Bi3Cd4Cs (P4/mmm, no. 123) (+2.4% uniaxial strain along [110], other dimensions held) was studied in DFT-r2SCAN, where its density of states within about 0.2 eV of the Fermi level equals 0.119 states/eV per atom, its energy relative to the unstrained cell equals 1.608 meV/atom and its uniaxial stress, positive in tension equals 0.814 GPa.

C2H6Cu (P21/c) was studied in r²SCAN+D3(BJ), where its density equals 2.322 g/cm³, its mean distance to the nearest neighbour equals 1.189 Å, its lattice constant a equals 3.751 Å, its lattice constant b equals 5.972 Å, its lattice constant c equals 6.391 Å and its β of the conventional cell equals 110.8 °.

Li4Y3Ge4 (Immm, no. 71) (on the lattice of Y3Cu4Ge4) was studied in MACE-MPA-0 (machine-learned potential), where its bulk modulus equals 83 GPa.

Within DFT-PBEsol, hexagonal cadmium sulfide (+2% biaxial strain in the (10-10) plane, other dimensions held) (remark: doubtful) is found to have a mean electronic relative permittivity of 6.395 and a long-wavelength refractive index (mean over directions) of 2.529. As measured, unstrained CdS (P63mc) has an electronic permittivity of 5.32. As measured, unstrained CdS (greenockite, P63mc) has a refractive index of 2.506 (at 589 nm, anisotropic crystal).

Within HSEsol, SnZr2Te3Se3 (P3m1) is found to have a calculated band gap of 0.0 eV.

C2F6Se (P2_1/m, no. 11) (at 3 GPa) was studied in PET-OMat-S+D3(BJ) (machine-learned potential), where its volume equals 13 Å³/atom.

Within DFT-r2SCAN, chalcopyrite silver gallium selenide (I-42d, no. 122) is found to have a volume of 25 Å³/atom. As measured, it has a volume of 24.42 Å³/atom (diffraction).

epsilon-iron (+3% uniaxial strain along [1-100]) was studied in DFT-r2SCAN, where its density of states within about 0.2 eV of the Fermi level equals 1.167 states/eV per atom, its mean Fermi velocity equals 3.656 10⁵ m/s, its energy relative to the unstrained cell equals 13.76 meV/atom and its uniaxial stress, positive in tension equals 14.23 GPa.

Within DFT-r2SCAN, Co3MoSi5 (I-4m2, no. 119) is found to have a lattice constant a of 3.800 Å, a lattice constant c of 16.33 Å, a density of 5.818 g/cm³ and a mean distance to the nearest neighbour of 2.324 Å.

C3H6S (P21/c) was studied in DFT (LDA), where its calculated band gap equals 1.7 eV.

Within DFT-HSE06, Pb5Si3Ge2 (Cm, no. 8) is found to have a calculated band gap of 0.0 eV.

Within SCAN+rVV10, Ni2PtFe2Mn (P4mm, no. 99) (+2% biaxial strain in the (001) plane) (remark: doubtful) is found to have a calculated band gap of 0.0 eV.

Pt7Rh2 (Fmmm, no. 69) was studied in DFT-PBEsol, where its elastic Debye temperature equals 293.4 K.

Within DFT-r2SCAN, LaFeO3 (Pm-3m) (on the lattice of LaAlO3) is found to have a density of states within about 0.2 eV of the Fermi level of 0.342 states/eV per atom, a spin polarisation near the Fermi level of -45.66 % and a largest spin moment on one atom of 3.177 μB. Experimentally, unstrained LaFeO3 (Pnma) has an ordered moment of 4.4 μB (for Fe, 110 K, neutron powder diffraction).

Within SevenNet-0 (machine-learned potential), FeCo2Ga (Fm-3m) is found to have a formation energy of -0.2 eV/atom. When it is measured, the formation enthalpy is -103 kJ/mol (give or take 0.027, at 298 K, by direct synthesis calorimetry).

Within DFT-r2SCAN, TiHfN (P4/nmm, no. 129) (on the lattice of HfCrN) (remark: doubtful) is found to have a bulk modulus of 272 GPa.

Within mBEEF, K2SrCd2Te4 (C2/m) (-0.8% biaxial strain in the (010) plane) is found to have a calculated band gap of 1.8 eV.

Within DFT-PBEsol, GaCo2Ir2Mn2Si (P-4m2, no. 115) (+1.5% biaxial strain in the (001) plane, other dimensions held) is found to have a density of states within about 0.2 eV of the Fermi level of 0.381 states/eV per atom, a spin polarisation near the Fermi level of 92.62 %, a largest spin moment on one atom of 3.310 μB, an energy relative to the unstrained cell of 8.635 meV/atom and a mean in-plane stress, positive in tension of 7.216 GPa.

Within DFT-PBEsol, SnPSe2 (P2_1/m, no. 11) is found to have a density of states within about 0.2 eV of the Fermi level of 0.333 states/eV per atom.

SbGaO2S (P4mm, no. 99) was studied in DFT (LDA), where its electron effective mass equals 0.29 m_e.

Within PBEsol+SOC, AgPd (P2_1/m, no. 11) is found to have a density of states within about 0.2 eV of the Fermi level of 0.483 states/eV per atom.

CsGeBiBr6 (P312, no. 149) was studied in PET-OMAD-S (machine-learned potential), where its shear modulus (Hill average) equals 3.93 GPa, its Young's modulus (Hill average) equals 10.69 GPa, its elastic constant C11 equals 19.10 GPa, its elastic constant C12 equals 11.34 GPa, its elastic constant C13 equals 8.83 GPa and its elastic constant C33 equals 18.27 GPa.

Within DFT-PBEsol, Sn2NbSe2Te4 (P3m1, no. 156) (remark: doubtful: it includes the strain energy of another functional's geometry) is found to have a formation energy of -0.2 eV/atom.

Within M06, Na2In2S3Te (C2) (on the lattice of Ag2In2S3Te) is found to have a calculated band gap of 3.4 eV.

Within PET-OMat-S (machine-learned potential), Au5In (P2/m) (remark: doubtful) is found to have a formation energy of -0.1 eV/atom.

Within M05, zinc telluride (P6_422, no. 181) is found to have a calculated band gap of 1.9 eV. As measured, ZnTe (F-43m) has a band gap of 2.26 eV.

Within rev-vdW-DF2, ZrTiS4 (C2/m) is found to have a formation energy of -1.6 eV/atom.

Within MACE-MPA-0 (machine-learned potential), MoCrN2 (Cm, no. 8) is found to have a shear modulus (Hill average) of 124.4 GPa, a Young's modulus (Hill average) of 330.3 GPa, a highest zone-centre vibration of the computed cell of 553.6 cm⁻¹, a Poisson's ratio (Hill average) of 0.328, a longitudinal speed of sound in a polycrystal of 7.894 km/s and a transverse speed of sound in a polycrystal of 3.998 km/s.

Within DFT (LDA), RbAgC2N2 (R-3m) (remark: doubtful: it relaxed to a cell whose proportions differ from the given one's by over 8%) is found to have an electron effective mass of 0.71 m_e.

V3TaCs4N8 (P-4m2, no. 115) (on the lattice of Cs4TaNb3N8) was studied in DFT-HSE06, where its calculated band gap equals 1.3 eV.

Within DFT-r2SCAN, AuIr5 (Cmmm, no. 65) (+2% biaxial strain in the (100) plane) is found to have a volume of 15 Å³/atom.

Within DFT-r2SCAN, NiAl4 (I4/m) (-1.2% biaxial strain in the (001) plane) is found to have a strain normal to the (001) plane of 0.922 %.